Computed values

| Formula | Symmetry | Case | Functional | Remark | Result | experiment |
|---|---|---|---|---|---|---|
| GaAl2N3 | Cm, monoclinic | Cm order with 39% unlike pairs | HSE06@PBE | - | calculated VBM–CBM gap 4.62 eV | GaAl2N3 (alloy, P63mc): band gap 4.87 eV (film, optical transmittance and reflectance) |
| ordered Hg0.5Zn0.5S | R3m, rhombohedral | +2% biaxial strain in the (0001) plane | DFT-PBE | - | lattice strain Δd/d0 of the (0001) planes -1.385 % | - |
| V2Se5 | Pmmn, orthorhombic | - | LAK | - | net magnetic moment μ 0.05 μB/atom | - |
| Na2CdSe2O6 | R-3m, rhombohedral | - | MACE-MPA-0 (machine-learned potential) | doubtful: the cell is unstable against strain in DFT | second-order elastic constant C11 72.77 GPa; second-order elastic constant C12 45.54 GPa; second-order elastic constant C13 10.71 GPa; second-order elastic constant C33 45.82 GPa; second-order elastic constant C44 -47.86 GPa | - |
| InS | - | sheet, +3.2% uniaxial strain in its plane, at right angles to a shortest lattice vector | DFT (LDA) | - | elastic strain energy 5.775 meV per atom; uniaxial stress (tension positive) 1.841 N/m | - |
| TiTaNb5Ru7 | Amm2, orthorhombic | +2% uniaxial strain along [100] | PET-MAD-S 1.6 (machine-learned potential) | - | V/N 15.7 Å^3/atom | - |
| NaLiCo2O4 | Pmm2 | -0.8% uniaxial strain along [001] | PET-OMAD-S (machine-learned potential) | - | V/N 9.4 Å^3/atom | - |
| TiGaCl6 | R3, rhombohedral | - | r2SCAN+rVV10 | - | electron effective mass 2.85 m_e | - |
| ordered CuIn0.5Al0.5O2 | P-3m1, trigonal | - | PBE+U+D3(BJ) | without LO-TO splitting | ω_max(Γ) 724 1/cm | - |
| Ti2Ag | I4/mmm | +2% biaxial strain in the (001) plane, other dimensions held | DFT-PBEsol | - | mean nearest-neighbor separation 2.838 Å; distance from silver to the closest atom in its first coordination shell 2.922 Å; largest Ag–ligand distance in the first coordination shell 2.957 Å | - |
| Al6P2As3Sb | Cm, monoclinic | +1.6% uniaxial strain along [001] | GFN1-xTB (tight binding) | - | lowest q = 0 optical phonon frequency ν_opt (minus sign if imaginary) 49.22 1/cm | - |
| GeSi3 | Pmc21 | - | Tersoff (force field) | without LO-TO splitting | ω_max(Γ) 523 1/cm | Si0.75Ge0.25 (diamond-type random alloy, Fd-3m): highest zone-centre phonon 502 cm⁻¹ (film, 300 K, Raman scattering) |
| GaAlCO | P63mc | - | DFT-PBEsol | without LO-TO splitting | ω_max(Γ) 826 1/cm | - |
| rock-salt TiC | - | +0.75% biaxial strain in the (001) plane | DFT-PBE | - | lowest q = 0 optical phonon frequency ν_opt (minus sign if imaginary) 493.1 1/cm | - |
| CaSnSe2 | R-3m, rhombohedral | - | DFT-PBE | - | V/N 27.7 Å^3/atom | - |
| Si2CO6 | C2, monoclinic | - | DFT-PBEsol | - | V/N 10.4 Å^3/atom | - |
| Ge2NCl | - | 2D form, -1% biaxial strain in its plane | DFT-PBE | - | mean nearest-neighbor separation 2.139 Å; vertical height h between the lowest and highest atoms 6.620 Å; distance from chlorine to the closest atom in its first coordination shell 2.492 Å; largest Cl–ligand distance in the first coordination shell 2.492 Å | - |
| Ba2ZrPbO6 | P4/mmm, tetragonal | -1% uniaxial strain along [001] | DFT-PBEsol | - | electron effective mass 0.21 m_e | - |
| SiO2 | Fd-3m, cubic | -0.5% biaxial strain in the (111) plane | PBE0@PBE | - | calculated VBM–CBM gap 7.94 eV | unstrained SiO2 (phase not stated): band gap 9.0 eV (indirect) |
| K3As | P63/mmc, hexagonal | - | DFT-PBEsol | - | formation energy -0.32 eV atom⁻¹ | formation enthalpy -190 kJ/mol (298 K, thermochemical tables) |
| Mn2FeP12 | P-1 | - | DFT-PBE | - | V/N 14.7 Å^3/atom | - |
| γ-TiAl | P4/mmm, tetragonal | -2.4% biaxial strain in the (100) plane | DFT-PBEsol | - | density of electronic states g(E) within roughly 0.2 eV on either side of the Fermi level 0.868 states/eV per atom; mean Fermi speed 3.833 10⁵ m/s; elastic strain energy 13.69 meV per atom; mean biaxial stress (tension positive) -5.265 GPa | - |
| cubic GaN | - | - | DFT (LDA) | - | formation energy -0.78 eV atom⁻¹ | GaN (P63mc): formation enthalpy -37.7 kcal/mol (standard heat of formation extracted from N2 equilibrium pressure curve, equilibrium N2 pressure) |
| NaLaZr2O6 | Imm2, orthorhombic | - | DFT-PBEsol | - | calculated VBM–CBM gap 3.78 eV | - |
| Cs2AgTiF6 | Fm-3m, cubic | on the lattice of Rb2AgTiF6 | DFT-PBE | - | net magnetic moment μ 0.10 μB/atom | - |
| Be12Pt | I4/mmm | +1.5% uniaxial strain along [001] | CHGNet 0.3.0 (machine-learned potential) | - | lowest q = 0 optical phonon frequency ν_opt (minus sign if imaginary) 30.95 1/cm | - |
| CoNi4Si10 | I4/mmm | -1% uniaxial strain along [100] | DFT-PBEsol | - | c-axis lattice parameter 26.93 Å; density 4.958 g/cm^3; mean nearest-neighbor separation 2.307 Å; distance from silicon to the closest atom in its first coordination shell 2.298 Å; largest Si–ligand distance in the first coordination shell 2.723 Å; mean ε_trans 0.377 % | - |
| TiMoIr3Co3 | Pm | - | MACE-MPA-0 (machine-learned potential) | - | V/N 13.2 Å^3/atom | - |
| cubic SrZrO3 | Pm-3m, cubic | - | DFT-r2SCAN | - | density 5.268 g/cm^3; mean nearest-neighbor separation 2.247 Å; lattice parameter a 4.150 Å; mean distance between the zirconium site and the 6 closest atoms 2.075 Å | density 5.48 g/cm³ (cubic, theoretical (X-ray) density), a = 4.154 Å (cubic perovskite) |
| ordered Mg0.5Zn0.5O | R-3m, rhombohedral | +2.25% biaxial strain in the (0001) plane | DFT-PBE | - | V/N 10.2 Å^3/atom | - |
| ZrMoS4 | P-6m2, hexagonal | - | rev-vdW-DF2 | - | lattice parameter a 3.355 Å; c-axis lattice parameter 12.24 Å; density 4.389 g/cm^3; mean nearest-neighbor separation 2.495 Å | - |
| wurtzite ZnO | P63mc | -0.5% uniaxial strain along [11-20] | PET-MAD-S 1.6 (machine-learned potential) | without LO-TO splitting | ω_max(Γ) 545 1/cm | ZnO (P63mc): highest zone-centre phonon 552 cm⁻¹ (the silent B1 mode, at 10 K, by inelastic neutron scattering, on a single crystal) |